hybrid DFT (HSE06) run on orthorhombic K2CdPb [Cmcm] finished: calculated band gap = 0.2 eV
evGW@r2SCAN run on trigonal MnN2O2 [P-3m1] finished: calculated band gap = 4.5 eV
DFT-PBEsol run on rhombohedral KReBr6 [R-3] finished: calculated band gap = 0.0 eV
r2SCAN-L run on V4N3 [R-3m] finished: calculated band gap = 0.0 eV
DFT (r2SCAN) run on SC16 gallium arsenide, ε_[111] = -1.5%, uniaxial finished: calculated band gap = 0.0 eV [experiment: unstrained GaAs (zincblende, F-43m): band gap 1.42 eV (297 K, earlier measurement quoted from literature)]
DFT (r2SCAN) run on tetragonal LiBa2PtO6 [P4/mmm], ordered, space group P4/mmm, 67% unlike pairs finished: calculated band gap = 0.0 eV
TASK run on orthorhombic NiPt [Amm2], ε_[001] = +1%, uniaxial finished: calculated band gap = 0.0 eV [experiment: unstrained Pt0.5Ni0.5 (alloy, disordered fcc, Fm-3m): band gap 0 eV (a metal, no gap)]
DFT-PBEsol run on orthorhombic Y3Lu3Al2N [Fmm2] finished: calculated band gap = 0.0 eV